Calculations on tetragonal SnMgS2 [P4mm] (at 1 GPa) with rev-vdW-DF2 yield a lattice constant a of 4.886 Å, a lattice constant c of 3.949 Å, a density of 3.649 g/cm³, a mean distance to the nearest neighbour of 2.546 Å, a shortest distance from Mg to its first shell of neighbours of 2.466 Å and a longest distance from Mg to its first shell of neighbours of 2.466 Å.

With r2SCAN, we obtain for rhombohedral Ba4PdO6 [R-3c] a lattice constant a of 10.22 Å, a lattice constant c of 12.70 Å, a density of 6.514 g/cm³, a mean distance to the nearest neighbour of 2.309 Å, a shortest distance from Ba to its first shell of neighbours of 2.613 Å and a longest distance from Ba to its first shell of neighbours of 2.877 Å.

With r2SCAN, we obtain for Nb4C3Si MAX phase (-1% [0001] uniaxial strain) a lattice constant a of 3.202 Å, a lattice constant c of 22.55 Å, a density of 7.227 g/cm³, a mean distance to the nearest neighbour of 2.269 Å, a shortest distance from C to its first shell of neighbours of 2.191 Å and a longest distance from C to its first shell of neighbours of 2.264 Å.

Calculations on Zn8S7Se [P3m1] with PBEsol yield a lattice constant a of 3.811 Å, a lattice constant c of 24.93 Å, a density of 4.376 g/cm³ and a mean distance to the nearest neighbour of 2.326 Å.

With PBE, we obtain for Th2S3-type Ti2O3 a lattice constant a of 7.878 Å, a lattice constant b of 2.852 Å, a lattice constant c of 8.196 Å, a density of 5.184 g/cm³ and a mean distance to the nearest neighbour of 2.053 Å. As measured, it has a = 7.824, b = 2.85, c = 8.121 Å (powder, synchrotron X-ray diffraction, on the paper's own axes). As measured, Ti2O3 (trigonal, R-3c) has a density of 4.6 g/cm³.

With PBE, we obtain for monoclinic NiAg2Hg [C2/m] ((100) biaxial strain, ε = +1.6%) a lattice constant a of 9.780 Å, a lattice constant b of 3.032 Å, a lattice constant c of 4.817 Å, a density of 11.47 g/cm³, a mean distance to the nearest neighbour of 2.756 Å and a shortest distance from Hg to its first shell of neighbours of 2.846 Å.

Calculations on a sheet of TiSe2 with PBE yield a lattice constant a of 3.537 Å, a mean distance to the nearest neighbour of 2.565 Å, a height between the outermost atoms of 3.104 Å, a shortest distance from Ti to its first shell of neighbours of 2.565 Å and a longest distance from Ti to its first shell of neighbours of 2.565 Å.

With LDA, we obtain for tetragonal Sr2TiSnO6 [P4/mmm] (at 8 GPa) a lattice constant a of 5.501 Å, a lattice constant c of 3.905 Å, a density of 6.152 g/cm³, a mean distance to the nearest neighbour of 2.083 Å, a shortest distance from O to its first shell of neighbours of 1.895 Å and a longest distance from O to its first shell of neighbours of 1.995 Å.

With rev-vdW-DF2, we obtain for Mo4S4SeTe3 [P3m1] (-1% biaxial strain in the (0001) plane) a lattice constant a of 3.287 Å, a lattice constant c of 26.25 Å, a density of 6.585 g/cm³, a mean distance to the nearest neighbour of 2.504 Å, a shortest distance from S to its first shell of neighbours of 2.415 Å and a longest distance from S to its first shell of neighbours of 2.428 Å.

Calculations on orthorhombic CsLaZr2O6 [Amm2] with PBE yield a lattice constant a of 8.403 Å, a lattice constant b of 5.941 Å, a lattice constant c of 5.999 Å, a density of 6.102 g/cm³, a mean distance to the nearest neighbour of 2.213 Å and a shortest distance from Cs to its first shell of neighbours of 2.971 Å.

Calculations on trigonal SrZn2Sb2 [P-3m1] (+3% [11-20] uniaxial strain) with r2SCAN yield a lattice constant a of 4.521 Å, a lattice constant c of 7.679 Å, a density of 5.542 g/cm³, a mean distance to the nearest neighbour of 2.833 Å, a shortest distance from Zn to its first shell of neighbours of 2.706 Å and a longest distance from Zn to its first shell of neighbours of 2.781 Å. As measured, unstrained SrZn2Sb2 (P-3m1) has a = 4.5, c = 7.716 Å (polycrystal, powder X-ray diffraction).

Calculations on SrCuO2 [Cmcm] with PBEsol yield a lattice constant a of 3.567 Å, a lattice constant b of 16.05 Å, a lattice constant c of 3.917 Å, a density of 5.427 g/cm³ and a mean distance to the nearest neighbour of 2.026 Å. In experiments on it, a = 3.577, b = 16.342, c = 3.918 Å (orthorhombic zigzag-chain, single crystal, Cmcm setting, on the paper's own axes) and the density is 5.32 g/cm³ (single crystal, X-ray density).

Calculations on Sc3Al2GaN6 [C2/m] with PBEsol yield a lattice constant a of 9.701 Å, a lattice constant b of 4.308 Å, a lattice constant c of 6.119 Å, a density of 4.702 g/cm³, a mean distance to the nearest neighbour of 2.123 Å and a β of the conventional cell of 108.9 °.

With PBEsol, we obtain for orthorhombic AgCuO [Cmme] (at 2.5 GPa) a lattice constant a of 5.979 Å, a lattice constant b of 8.014 Å, a lattice constant c of 3.413 Å, a density of 7.612 g/cm³ and a mean distance to the nearest neighbour of 1.913 Å.

With PBEsol, we obtain for a nanosheet of MoSeTe a lattice constant a of 3.376 Å, a lattice constant b of 5.825 Å, a mean distance to the nearest neighbour of 2.577 Å and a height between the outermost atoms of 3.750 Å.

With PBEsol, we obtain for hexagonal ScTaSbP [P-6m2] (+1.2% [1-100] uniaxial strain) a lattice constant a of 3.691 Å, a lattice constant c of 13.20 Å, a density of 8.142 g/cm³, a mean distance to the nearest neighbour of 2.595 Å, a shortest distance from Ta to its first shell of neighbours of 2.477 Å and a longest distance from Ta to its first shell of neighbours of 2.486 Å.

With PBEsol, we obtain for Au3Cu3Sn2 [Amm2] (+1.5% uniaxial strain along [100]) a lattice constant a of 4.404 Å, a lattice constant b of 6.027 Å, a lattice constant c of 9.973 Å, a density of 12.79 g/cm³, a mean distance to the nearest neighbour of 2.664 Å and a shortest distance from Sn to its first shell of neighbours of 2.726 Å.

With PBE, we obtain for hexagonal BaMg2FeCu8 [P63/mmc] a lattice constant a of 5.202 Å and a lattice constant c of 16.22 Å.

Calculations on cubic Mo6PtAl [Pm-3] with PBEsol yield a lattice constant a of 4.943 Å, a density of 10.97 g/cm³ and a mean distance to the nearest neighbour of 2.514 Å.

With PBEsol, we obtain for cubic perovskite PbZrO3 (at 4 GPa) a lattice constant a of 4.112 Å, a density of 8.273 g/cm³, a mean distance to the nearest neighbour of 2.226 Å, a shortest distance from Zr to its first shell of neighbours of 2.056 Å, a longest distance from Zr to its first shell of neighbours of 2.056 Å and a change in volume of -2.215 %. As measured, PbZrO3 (cubic perovskite, Pm-3m) at ambient pressure has a density of 7.9826 g/cm³ (520 K, X-ray density from lattice constant). As measured, PbZrO3 (cubic perovskite, paraelectric, Pm-3m) at ambient pressure has a = 4.16 Å (523 K).

Calculations on Heusler Ni2MnSn [Fm-3m] ((111) biaxial strain, ε = +1.6%) with PBEsol yield a lattice constant a of 6.004 Å, a density of 8.936 g/cm³, a mean distance to the nearest neighbour of 2.548 Å, a shortest distance from Sn to its first shell of neighbours of 2.570 Å, a longest distance from Sn to its first shell of neighbours of 2.610 Å and a strain normal to the (111) plane of -0.990 %. As measured, unstrained Ni2MnSn (Fm-3m) has a = 6.046 Å (X-ray diffraction at room temperature).

Calculations on CuPt-ordered GaP0.5As0.5 [R3m] (+1.5% [0001] uniaxial strain) with PBE yield a lattice constant a of 3.967 Å, a lattice constant c of 19.79 Å, a density of 4.532 g/cm³, a mean distance to the nearest neighbour of 2.423 Å, a shortest distance from P to its first shell of neighbours of 2.406 Å and a longest distance from P to its first shell of neighbours of 2.422 Å.

With PBE, we obtain for Ni2Pt2GeSi3 [Pm] (+1.6% uniaxial strain along [010]) a lattice constant a of 5.409 Å, a lattice constant b of 3.598 Å, a lattice constant c of 5.892 Å, a density of 9.623 g/cm³, a mean distance to the nearest neighbour of 2.380 Å and a shortest distance from Si to its first shell of neighbours of 2.355 Å.

Calculations on tetragonal LiBeP [P4/nmm] with PBE yield a lattice constant a of 3.605 Å, a lattice constant c of 5.994 Å, a density of 2.000 g/cm³, a mean distance to the nearest neighbour of 2.344 Å, a shortest distance from P to its first shell of neighbours of 2.228 Å and a longest distance from P to its first shell of neighbours of 2.228 Å. Measurements on LiBeP (P4/nmm) find a = 3.617, c = 6.032 Å and a density of 1.98 g/cm³ (anti-PbFCl type).